Computed values

Crystal & Space group & System & Method & Remark & Result & experiment \\
\hline
Cd3Zn2S4Se & R3m & - & Stillinger-Weber (force field) & - & compression modulus 72 GPa & - \\
Ge$_2$Sc$_2$Te$_5$ & P$\bar{3}$m1, trigonal & [1$\bar{1}$00] axis strained by +3%, remaining dimensions unchanged & rVV10 & doubtful & m$_e$* 0.43 m0 & - \\
Ga$_3$InAl$_2$As$_6$ & P31m, trigonal & - & HSE06@PBE & - & calculated direct gap E$_g$,dir 1.160 eV & - \\
Co$_6$ZrGe$_6$ & P6/mmm, hexagonal & under biaxial strain of +1.6% in the (11$\bar{2}$0) plane, other dimensions fixed & PBE+SOC & - & calculated energy gap 0.00 eV & - \\
WTaO4 & I-4m2 & at 12 GPa, started as F222 & DFT-PBEsol & - & average volume per atom 10.6 A^3/atom & - \\
TaNb2CN2 & P3m1 & - & MACE-MPA-0 (machine-learned potential) & - & arithmetic mean of the Voigt and Reuss shear moduli 127.4 GPa; VRH-averaged elastic modulus E 339.7 GPa; C11 550.4 GPa; C12 246.1 GPa; C13 201.5 GPa; C33 653.5 GPa & - \\
InAuTe$_2$ & R$\bar{3}$m, rhombohedral & - & DFT-PBEsol & without LO-TO splitting & top zone-centre optical mode 120 cm^-1 & - \\
PbZrO3 & Amm2 & -1% uniaxial strain along [010] & DFT-r2SCAN & - & longest center-to-vertex distance in the Pb coordination polyhedron 2.651 Å; mean transverse strain ε$_{trans}$ 0.329 % & - \\
vacancy-ordered double perovskite SnCs$_2$Cl$_6$ & - & under biaxial strain of -1.2% in the (001) plane & PET-OMat-S (machine-learned potential) & - & average volume per atom 34.1 A^3/atom & unstrained SnCs2Cl6 (Fm-3m): volume 30.78 Å³/atom (diffraction) \\
wurtzite SiGe & P6$_3$mc, hexagonal & - & r2SCAN+SOC & doubtful: it includes the strain energy of another functional's geometry & formation energy per atom 0.04 eV per atom & - \\
FePd & Pm$\bar{3}$m, cubic & - & DFT-PBE & not the ground state & average volume per atom 14.4 A^3/atom & - \\
NbP & P$\bar{6}$m2, hexagonal & using the WP cell parameters & DFT-PBEsol & without LO-TO splitting & top zone-centre optical mode 422 cm^-1 & unstrained NbP (non-centrosymmetric body-centred tetragonal (NbAs type), I41md): highest zone-centre phonon 389.2 cm⁻¹ (single crystal, 300 K, polarized micro-Raman) \\
Al$_2$LuLaO$_6$ & Imm2, orthorhombic & - & DFT-r2SCAN & - & calculated direct gap E$_g$,dir 5.046 eV & - \\
SnGeSe2 & Pmc21 & - & rev-vdW-DF2 & - & a-axis length 4.032 Å; unit-cell edge length b 4.447 Å; lattice parameter c 11.34 Å; crystal density 5.706 g/cc; avg. NN distance r$_{NN}$ 2.636 Å; minimum distance from Sn to its nearest neighbors 2.803 Å & - \\
V$_2$Co$_3$PtSi$_2$ & Pm, monoclinic & - & PET-OMat-S (machine-learned potential) & without LO-TO splitting & top zone-centre optical mode 361 cm^-1 & - \\
Na6CS & P-6m2 & - & PET-OMat-S (machine-learned potential) & - & formation energy per atom 0.13 eV per atom & - \\
MoSeTe & - & 2D sheet, biaxially strained in plane by -1.2% & DFT-PBEsol & - & lowest zone-center optical phonon frequency (negative if imaginary) 138.0 cm^-1 & - \\
BiAs5Se2Te7 & - & sheet & BLYP & - & calculated energy gap 0.55 eV & - \\
ZrO2 & P42/nmc & -2% uniaxial strain along [110] & DFT-PBEsol & - & mean transverse strain ε$_{trans}$ 0.460 % & - \\
ReTaS$_2$Se$_2$ & R3m, rhombohedral & - & PBE+D3(BJ) & - & crystal density 8.704 g/cc; avg. NN distance r$_{NN}$ 2.468 Å; a-axis length 3.325 Å; lattice parameter c 35.23 Å; ⟨d$_{NN}$⟩ (Ta site, 6-fold coordination) 2.520 Å & - \\
CdMg$_4$O$_5$ & Immm, orthorhombic & under an applied pressure of 8 GPa & DFT-PBEsol & - & hole effective mass (harmonic mean over directions) 1.716 m0 & - \\
GaP & - & - & DFT (LDA) & - & m$_e$* 0.31 m0 & electron mass 0.35 m_e (zincblende) \\
Ta$_3$C$_2$Si & P6$_3$/mmc, hexagonal & - & DFT-PBEsol & - & DOS within ~0.4 eV of E$_F$ 0.439 states/eV per atom & - \\
AlGa$_3$As$_4$ & P3m1, trigonal & uniaxially strained by +3.6% along [0001] & SevenNet-0+D3(BJ) (machine-learned potential) & - & energy difference ΔE with respect to the unstrained lattice 9.225 meV atom⁻¹; uniaxial stress (+ tensile, − compressive) 3.646 GPa & - \\